Computed values

Mn2CoZn, slab model of the (110) surface, approximately 8 Å thick, with Hg on the outermost Zn sites / HSE06 / average DOS within approximately ±0.2 eV of the Fermi level: 0.264 states/eV per atom / degree of spin polarisation around E_F: -23.81 % / largest atomic spin magnetic moment: 4.077 μB
Rb2Pt3S4 (Fmmm), neutral H in an interstitial position, 36-atom simulation cell, with respect to the elemental phases / PBEsol / defect formation energy: 1.4 eV
Pb2TiNbO6 (P4/mmm), substitutional Sn on the Pb site, 1 out of 8 / HSE06 (remark: doubtful: it includes the strain energy of another functional's geometry) / substitutional energy: 0.5 eV
CrRh2Se4 (P-1), substitutional Ir on the Rh site, 1 out of 8 / HISS / net μ_spin per cell: 0.000 μB / largest atomic spin magnetic moment: 3.613 μB
TiSnS3Se (P3m1) / r2SCAN+rVV10 / calculated ε(lowest unoccupied) − ε(highest occupied): 0.154 eV
Ru2Rh2Co3(11-20) surface (R3m), d_slab = 6.5 Å / PBEsol / average DOS within approximately ±0.2 eV of the Fermi level: 1.284 states/eV per atom / degree of spin polarisation around E_F: -23.40 % / largest atomic spin magnetic moment: 1.968 μB
Cd4ZnSeTe4 (Cm) / HSE06 / calculated largest gap near E_F: 1.483 eV / calculated ε(lowest unoccupied) − ε(highest occupied): 1.483 eV
K2YO6I (Fm-3m) / r²SCAN / ΔH_f: -1.9 eV per atom
BiSeI (P21/m) / HSE06+D3(BJ) / calculated largest gap near E_F: 1.887 eV / calculated ε(lowest unoccupied) − ε(highest occupied): 1.887 eV [experiment: BiSeI (Pnma): band gap 1.31 eV (single crystal, optical measurement)]
stannite Cu2HgGeS4 (I-42m), Se substituting for Hg, 1 in 4 / r2SCAN+rVV10 / calculated largest gap near E_F: 0.424 eV / calculated ε(lowest unoccupied) − ε(highest occupied): 0.424 eV [experiment: undoped Cu2HgGeS4 (high-temperature orthorhombic, Pmn21): band gap 1.6 eV]
Sr2AgGe2(0 0 1) surface (C2/m), d_slab = 9.8 Å / r²SCAN / mean NN distance: 2.899 angstrom / slab thickness between the outermost nuclei: 7.980 angstrom / shortest interatomic distance: 2.680 angstrom
YZrGe, slab model of the (100) surface, thickness ≈ 8 Å, indices referred to the ordered cell, La substituted for the outermost Y / PBEsol / average DOS within approximately ±0.2 eV of the Fermi level: 1.046 states/eV per atom
W4STe7 (Pm), neutral S antisite on the Te site (site 5 of 7), 24-atom simulation cell, with respect to the elemental phases / HSE06 (remark: doubtful: it includes the strain energy of another functional's geometry) / defect formation energy: -1.0 eV
fergusonite LuNbO4 (C2/c), substitutional Br on the O site (4-fold site), 1 out of 16 / SCAN+rVV10 / net μ_spin per cell: 1 μB / largest atomic spin magnetic moment: 0.703 μB
Ta3Si(1 0 0) surface (I-4), d_slab = 10.2 Å / r²SCAN / average DOS within approximately ±0.2 eV of the Fermi level: 0.682 states/eV per atom
TiMoPd6 (Pmm2) / HSE06 / average DOS within approximately ±0.4 eV of the Fermi level: 0.494 states/eV per atom
WMoSe3Te (Pmm2), substitutional S on the Se site (site 2 of 3), 1 out of 12 / GW (G₀W₀@PBEsol) / calculated largest gap near E_F: 1.084 eV / calculated ε(lowest unoccupied) − ε(highest occupied): 1.084 eV
KNa2VSe4 (I-42m), (100) surface, 11.2 Å film / PET-OMAD-S (machine-learned potential) / surface energy: 0.2 J/m²
Mn2Co3Ga (P-3m1), neutral Co-on-Ga antisite, 36-atom cell, from the pure elements / HSE06 (remark: doubtful: it includes the strain energy of another functional's geometry) / defect formation energy: -0.4 eV
La8PtAs3Te4 (R-3m), substitutional Se on the Te site (site 1 of 2), 1 out of 8 / HSE06 / substitutional energy: -0.5 eV
Ba3Sr2Ca (Pm) / PET-OMAD-S (machine-learned potential) / bulk modulus B: 10 GPa
Rb2NaHgF6 (I4/m) / HSE06 / calculated band gap: 0.0 eV
Ca2Al2O5 (Ima2), substitutional Na on the Ca site, 1 out of 8 / r2SCAN+D3(BJ)-ATM / net μ_spin per cell: 1 μB / largest atomic spin magnetic moment: 0.141 μB
TaPt2 (Pnma) / mBEEF / calculated band gap: 0.0 eV